compound  symmetry  case  measured  method  remark  result
Bi2Ca8N2SeTe  Amm2  -  -  DFT-HSE06  -  lowest optical phonon at the zone centre (negative if imaginary) 43.41 cm⁻¹
Mo4TaW3  Pmmm  -  -  HSE12s  -  bulk modulus 301 GPa
SrZn5  P6/mmm  -  -  DFT-PBEsol  -  lowest optical phonon at the zone centre (negative if imaginary) 93.53 cm⁻¹
Ca2AlN4  I4/mmm  on the lattice of Ca2AlO4  -  rMS-RPBEl  -  calculated band gap 0.00 eV
ordered GaP0.4As0.6  C2  -  -  GFN1-xTB (tight binding)  -  lowest optical phonon at the zone centre (negative if imaginary) 79.41 cm⁻¹
Pb3Si  Pmma  -  -  DFT (LDA)  -  lowest optical phonon at the zone centre (negative if imaginary) 15.35 cm⁻¹
Zn4TaNbN6  Cm  -  -  AM05  -  volume 12.5 Å³/atom
C4NbTi7  R3m  -  -  MACE-MPA-0 (machine-learned potential)  -  lowest optical phonon at the zone centre (negative if imaginary) 171.4 cm⁻¹
Ag6AlCd  P-6m2  -  -  DFT (LDA)  -  density of states within about 0.2 eV of the Fermi level 0.333 states/eV per atom
AlZn3  I4/mmm  -  -  DFT (LDA)  -  volume 14.3 Å³/atom
RhAsSe  Pca21  on the lattice of RhAsS  -  DFT-HSE06  -  calculated smallest direct gap 2.202 eV
C2CdN2S2  P21/c  -  -  rVV10  -  volume 18.5 Å³/atom
YZn2  P6/mmm  -  -  DFT-r2SCAN  -  volume 19.9 Å³/atom
lead hafnium oxide (PbHfO3)  P21/m  -  PbHfO3 (perovskite, Pbam): band gap = 3.4 eV (optical measurement)  DFT (LDA)  -  calculated smallest direct gap 2.746 eV
MgY2Cu  P4mm  -  -  AM05  -  density of states within about 0.2 eV of the Fermi level 1.314 states/eV per atom; mean Fermi velocity 2.903 10⁵ m/s
ZnS  P3m1  -  ZnS (zincblende, F-43m): band gap = 3.66 eV (300 K, direct)  DD-r2SCANH  doubtful: the k-mesh, or the interpolation on it, may be too coarse  calculated smallest direct gap 3.839 eV
beta-V2O5  P21/m  +1.2% uniaxial strain along [100]  unstrained V2O5 (Pmmn): smallest direct gap = 2.3 eV (powder, diffuse reflectance)  MS1  -  calculated smallest direct gap 2.212 eV
cubic double perovskite strontium aluminum niobate  -  +2% isotropic strain within the (001) plane  -  DFT-HSE06  -  calculated smallest direct gap 4.475 eV; energy relative to the unstrained cell 9.040 meV/atom; mean in-plane stress, positive in tension 6.182 GPa
LaMnSbO6  P312  -2% biaxial strain in the (10-10) plane  -  DFT-r2SCAN  -  lowest optical phonon at the zone centre (negative if imaginary) 118.4 cm⁻¹
HfZr2Ir6Pt3  C2/m  -  -  DFT-r2SCAN  -  density 18.61 g/cm³; mean distance to the nearest neighbour 2.792 Å; lattice constant a 9.657 Å; lattice constant b 5.646 Å; lattice constant c 6.872 Å; β of the conventional cell 91.05 °
ordered In0.8Al0.2P  R3m  -  -  DFT-PBEsol  -  bulk modulus 70 GPa
cadmium monoxide (CdO)  P63mc  -  CdO (Fm-3m): volume = 12.95 Å³/atom (diffraction)  DFT-r2SCAN  -  volume 16.3 Å³/atom
BaGa3Al  I4mm  -  -  MS2  -  volume 22.5 Å³/atom
AsCsMg4P2  P4/mmm  -  -  PET-MAD-S 1.6 (machine-learned potential)  -  bulk modulus 31 GPa
Co4GaInY4  C2/m  -  -  DFT-PBEsol  -  bulk modulus 101 GPa
Co2CuNi3  P-3m1  using the Ti3Co2Cu cell parameters  -  DFT-PBEsol  -  lowest optical phonon at the zone centre (negative if imaginary) -38.52 cm⁻¹
AlGaNP  P3m1  -  -  DFT-PBEsol  -  shear modulus (Hill average) 58.97 GPa; Young's modulus (Hill average) 151.0 GPa; elastic constant C11 187.1 GPa; elastic constant C12 71.07 GPa; elastic constant C13 68.98 GPa; elastic constant C33 244.9 GPa
HgMg3Se2Te2  P3m1  -  -  DFT-HSE06  -  volume 30.4 Å³/atom
Al2ZrO5  Cmcm  -  -  DFT-PBEsol  -  lowest optical phonon at the zone centre (negative if imaginary) 69.00 cm⁻¹; mean electronic relative permittivity 3.705; long-wavelength refractive index (mean over directions) 1.925
BaSiF6  R-3m  -  -  DFT-r2SCAN  -  calculated smallest direct gap 8.777 eV
Ge2IrMg4Rh  P-6m2  -  -  MACE-MPA-0 (machine-learned potential)  -  formation energy -0.46 eV/atom
Hf5Mg  P4/mmm  -  -  DFT (LDA)  -  volume 21.0 Å³/atom